DFT results

crystal & space group & system & theory & remark & volume [Å^3/atom] & experiment \\
\hline
Cu2CdSiS2Se2 & C2, no. 5 & - & HSE06 & - & 21 & - \\
ZrW2VC4 & C2/m, no. 12 & - & vdW-DF2 & - & 11 & - \\
RuAl2 & I4/mmm, no. 139 & +1% uniaxial strain along [001] & SG4 & - & 14 & - \\
HfPd9Si2 & P4/mmm, no. 123 & - & BEEF-vdW & - & 15 & - \\
germanium tetrabromide & I-42m, no. 121 & - & LDA & - & 31 & GeBr4 (P21/c): volume = 34.68 Å³/atom (93 K, diffraction) \\
PuSn3 & Pm-3m, no. 221 & - & PBEsol & not the ground state & 24 & volume = 24.81 Å³/atom (diffraction) \\
Nb2Co3Cu & R-3m, no. 166 & -1% biaxial strain in the (10-10) plane & HSE06 & - & 12 & - \\
chalcopyrite copper aluminum ditelluride & - & - & PET-OMat-S (machine-learned potential) & - & 28 & - \\